Calculated properties

According to DFT (PBE), MoAs in I41md has a volume per atom of 16.7 Å^3/atom.
At the PBE+D3(BJ) level, PdNiTe4 in P2/m, No. 10 shows a minimum distance from Te to its nearest neighbors of 2.582 Å and a longest Te–neighbour distance in the first coordination sphere of 2.699 Å.
According to Stillinger-Weber (force field), Cd5HgS6 in P3m1, No. 156 (lattice fixed to that of Cd5HgSe6) (remark: without LO-TO splitting) has a highest Γ-point phonon frequency of 347 cm^-1.
At the DFT (PBE) level, Mg2CuZnO4 in P4mm, No. 99 shows a theoretical density of 5.130 g/cm3, an average nearest-neighbor distance of 2.116 Å, a cell length a of 3.027 Å, a c of 8.530 Å and a Cu-site bond length averaged over the 6 nearest neighbours of 2.140 Å.
According to DFT (PBE), FeCo3 in Pm-3m, No. 221 (remark: without LO-TO splitting) has a highest Γ-point phonon frequency of 290 cm^-1.
At the DFT (PBEsol) level, columbite-type stannic oxide (biaxial ε_∥ = -2%, (010) plane) shows a volume per atom of 11.7 Å^3/atom. In the lab, unstrained SnO2 (P42/mnm) shows a volume of 11.92 Å³/atom (diffraction).
At the r2SCAN meta-GGA level, Sc2In2AlN5 in C2/m (+0.75% uniaxial strain along [010]) shows a cell length a of 10.59 Å, a lattice parameter b of 3.208 Å, a c of 7.764 Å, a theoretical density of 6.061 g/cm3, an average nearest-neighbor distance of 2.179 Å and a minimum distance from In to its nearest neighbors of 2.219 Å.
According to GLLB-SC, TiSn3S8 in R-3m (remark: doubtful) has a hole effective mass (harmonic mean over directions) of 1.048 m0.
At the HSEsol level, Sn3SiO8 in Immm, No. 71 (Immm configuration) shows a calculated band gap E_g of 3.22 eV.
At the DFT (PBEsol) level, FeCoNi2 in Pmma, No. 51 (biaxial ε_∥ = +0.8%, (001) plane) shows a volume per atom of 10.7 Å^3/atom.
According to SevenNet-0 (machine-learned potential), EuTiO3 in Pm-3m (-2.4% biaxial strain in the (110) plane) has a volume per atom of 11.8 Å^3/atom. In experiments on unstrained EuTiO3 (Pm-3m), the volume is 11.91 Å³/atom (diffraction).
According to MACE-MPA-0 (machine-learned potential), Sr2ZrTiO6 in Amm2, No. 38 (starting from the monoclinic Cm structure) has a relative total energy (Amm2 phase taken as zero) of 0.00 meV per atom.
At the r2SCAN meta-GGA level, AlB2-type TiB2 in P6/mmm (at 16 GPa) (remark: without LO-TO splitting) shows a highest Γ-point phonon frequency of 956 cm^-1.
At the vdW-DF-cx level, Ni5AuSn2 in Amm2, No. 38 shows a heat of formation of -0.05 eV atom⁻¹.
At the DFT (PBEsol) level, LaYTi2Se6 in Fm-3m shows a theoretical density of 5.730 g/cm3, an average nearest-neighbor distance of 2.637 Å, a cell length a of 9.741 Å and a Se-site bond length averaged over the 2 nearest neighbours of 2.435 Å.
According to PET-OMAD-S (machine-learned potential), Zr3TiS5Se3 in P3m1, No. 156 (remark: doubtful: it includes the strain energy of another functional's geometry) has a heat of formation of -1.41 eV atom⁻¹.
According to r2SCAN meta-GGA, PbGe3 in Cmcm (remark: without LO-TO splitting) has a highest Γ-point phonon frequency of 263 cm^-1.
At the DFT (PBEsol) level, LaYAl2O6 in I-42m, No. 121 shows a heat of formation of -3.40 eV atom⁻¹.
According to PET-OMat-S+D3(BJ) (machine-learned potential), MgHgCl4 in P-4m2 (at 2 GPa) has a volume per atom of 23.2 Å^3/atom.
At the rev-vdW-DF2 level, HfMoTe4 in P-6m2 shows a heat of formation of -0.43 eV atom⁻¹.
At the r2SCAN meta-GGA level, cubic lead titanium oxide in Pm-3m, No. 221 shows a hole effective mass (harmonic mean over directions) of 0.448 m0, a G_H of 106.8 GPa, a VRH Young's modulus of 271.4 GPa, an elastic modulus C11 of 334.1 GPa and an elastic modulus C12 of 128.1 GPa. As measured, it has a C11 of 234 GPa (cubic paraelectric, 783 K). As measured, PbTiO3 (P4mm) has a Young's modulus of 81 GPa (298 K).
At the PW91 level, Zr2CN in C2/m, No. 12 shows an electronic density of states near the Fermi level (within about 0.2 eV) of 0.264 states/eV per atom.
At the SevenNet-l3i5 (machine-learned potential) level, TiMoN in Imma shows a volume per atom of 12.1 Å^3/atom.
At the AM05 level, a two-dimensional structure of ScGe2SbS5 (remark: doubtful) shows an EA of 4.37 eV.